{"compound": "CaFe2S4", "space_group": "I4_1/amd, No. 141", "method": "r2SCAN", "remark": "doubtful: the result may owe much to the strain of another method's geometry", "maximum spin magnetic moment on a single atom [μ_B]": 3.275}
{"compound": "Bi2MgNi2Ti", "space_group": "R3m, No. 160", "method": "PBE", "remark": "doubtful: the gap is so narrow that the bands may be crossed or inverted", "calculated minimum vertical band gap [eV]": 0.507}
{"compound": "Mo2SSeTe2", "space_group": "P3m1, No. 156", "system": "+1.5% biaxial strain in the (0001) plane, other dimensions held", "method": "HSE06@PBE", "remark": "doubtful: the step to a band edge, which was taken from another method's bands, may not hold here", "calculated E_g [eV]": 0.7}
{"compound": "CsCl-type AlIr", "method": "LDA", "mean atomic volume [Å3/atom]": 13}
{"compound": "hexagonal boron nitride", "system": "at 3 GPa", "method": "GW (G0W0 from PBE)", "calculated E_g [eV]": 4.8, "experimental value": "BN (hexagonal, P63/mmc) at ambient pressure: band gap = 6.4 eV (approximate)"}
{"compound": "CdMg2O6Zn3", "space_group": "Pmmm, No. 47", "system": "-0.8% biaxial strain in the (001) plane", "method": "PBE0@PBE", "calculated E_g [eV]": 3.3}
{"compound": "PbCdSSe", "space_group": "R3m", "method": "BLYP", "lowest ω_opt(Γ) (< 0 if imaginary) [cm-1]": 22.73}
{"compound": "AsNb2P3", "space_group": "Cm, No. 8", "method": "PBE", "lattice parameter a [Å]": 9.008, "lattice parameter b [Å]": 3.309, "c-axis lattice parameter [Å]": 7.661, "ρ_calc [g cm⁻³]": 5.858, "mean nearest-neighbour (NN) spacing [Å]": 2.516, "β angle of the conventional unit cell [deg]": 118.6}
{"compound": "wurtzite magnesium telluride", "space_group": "P6_3mc, No. 186", "method": "PBE", "remark": "without LO-TO splitting", "top zone-centre optical mode [cm-1]": 255}
{"compound": "MgO2Zn", "space_group": "R-3m, No. 166", "system": "-2% biaxial strain in the (0001) plane", "method": "PBE", "mean atomic volume [Å3/atom]": 10}
{"compound": "sodium iodide", "space_group": "Fm-3m, No. 225", "method": "HSE06@PBE", "calculated E_g [eV]": 4.6, "experimental value": "optical gap = 5.6 eV (lowest absorption peak)"}
{"compound": "Al2As2InP", "space_group": "I-4m2, No. 119", "system": "at 0.5 GPa", "method": "r2SCAN", "change in cell volume [%]": -0.665}